tetragonal ordered In₀.₅Ga₀.₅N [P4̄m2] by PBE+D4 -> calculated energy gap 0.3 eV [measured: In0.5Ga0.5N (alloy, wurtzite, P63mc): band gap = 1.75 eV (film, 295 K, optical absorption)]
CdI2-type HfS₂ by rev-vdW-DF2 -> volume 22 Å^3/atom
antiperovskite Na₃OCl, -2% biaxial strain in the (001) plane by MACE-MPA-0+D3(BJ) (machine-learned potential) -> ΔE vs. the undeformed cell 3.651 meV/atom, mean in-plane stress σ∥ (positive = tensile) -1.681 GPa
stannite-type Cu₂ZnGeTe₄, +0.5% biaxial strain in the (001) plane by r²SCAN -> strain component in the direction normal to (001) -0.573 %